First-principles data

- InGaF6 (space group P-31c): DD-r2SCANH computed largest gap near E<sub>F</sub> 10.38 eV, computed energy gap between occupied and unoccupied states 10.38 eV
- Cd<sub>2</sub>ZnS<sub>2</sub>Se (space group Cm), neutral Se-site vacancy (VSe) (site 1 of 2), 24-site supercell: PBEsol0 computed largest gap near E<sub>F</sub> 2.357 eV, computed energy gap between occupied and unoccupied states 2.357 eV
- BaSrNCl (space group R3m): HSE computed largest gap near E<sub>F</sub> 2.532 eV, computed energy gap between occupied and unoccupied states 2.532 eV
- Rb<sub>2</sub>CaCl<sub>2</sub>I<sub>2</sub> (space group I4/mmm), neutral Rb self-interstitial (Rb<sub>i</sub>), 35-site supercell: r²SCAN computed largest gap near E<sub>F</sub> 4.699 eV, computed energy gap between occupied and unoccupied states 0.000 eV
- Ga<sub>4</sub>SeS<sub>3</sub> (space group P-6m2), Ge replacing Ga (GeGa) (site 4 of 4), 1 out of 24: DD-RSH-CAM computed largest gap near E<sub>F</sub> 0.781 eV, largest atomic spin magnetic moment 0.174 Bohr magnetons
- B3Si (space group Imma), Fe substituting for B (site 2 of 4), 1 in 48: HSE computed largest gap near E<sub>F</sub> 1.274 eV, computed energy gap between occupied and unoccupied states 1.274 eV, net magnetic moment of the simulation cell (spin only) 1 Bohr magnetons, largest atomic spin magnetic moment 1.270 Bohr magnetons; vs measured: undoped B3Si (Imma): band gap = 2.0 eV (diffuse reflectance)
- Si<sub>6</sub>C<sub>5</sub>Ge (space group C222), neutral Si-site vacancy (VSi) (4-fold site), 48-site supercell: evGW@r2SCAN (remark: doubtful: the step to a band edge, which was taken from another method's bands, may not hold here) computed largest gap near E<sub>F</sub> 0.557 eV, computed energy gap between occupied and unoccupied states 0.557 eV
- alpha-Bi<sub>2</sub>SeO<sub>5</sub>, neutral Se-site vacancy (VSe), 32-site supercell: HSE06@PBE (remark: doubtful) computed largest gap near E<sub>F</sub> 1.948 eV